## CrPt (P4/mmm, No. 123)
mBEEF results
density of states N(E) averaged over approximately E_F ± 0.4 eV: 0.988 states/eV per atom
largest atomic spin magnetic moment: 2.843 μB
observed: CrPt (CuAuI type, P4/mmm): ordered moment = 2.24 μB (for Cr, 300 K, atomically ordered)

## SrCaHf2O6 (Pmn21, No. 31)
SevenNet-0 (machine-learned potential) results
B_0: 157 GPa

## CH3F2NOS (P-1, No. 2), at 0.5 GPa
r2SCAN+D3(BJ) results
a: 4.999 angstrom
unit-cell parameter b: 6.125 angstrom
length of lattice vector c: 6.818 angstrom
mass density: 2.003 g/cm³
mean nearest-neighbour distance: 1.310 angstrom
minimum first-shell coordination distance d_min of O: 1.415 angstrom
observed: CH3F2NOS (P-1): a = 5.22, b = 6.383, c = 7.041 Å (single crystal, 140 K, single-crystal X-ray diffraction, on the paper's own axes)

## LaRuPb (P4/nmm)
r2SCAN results
mass density: 9.457 g/cm³
mean nearest-neighbour distance: 2.897 angstrom
a: 4.684 angstrom
length of lattice vector c: 7.158 angstrom
average Pb-site bond length (4 nearest neighbors): 2.806 angstrom

## Zr3Pb3C4Ge2 (Pmm2)
HSE06 results
remark: doubtful: it includes the strain energy of another functional's geometry
formation energy from the elements: 0.73 eV per atom

## L12 CrPt3, +1.5% biaxial strain in the (110) plane
PBEsol results
net spin moment: 0.67 μB per atom
observed: unstrained CrPt3 (Cu3Au type, Pm-3m): saturation moment per atom = 0.545 μB (0 K, ordered state)

## CrS (P63/mmc, No. 194), -1.2% biaxial strain in the (0001) plane
WC results
net spin moment: 0.00 μB per atom

## C6H8Al2O4 (P-1), at 1.5 GPa
rVV10 results
calculated smallest direct gap: 3.403 eV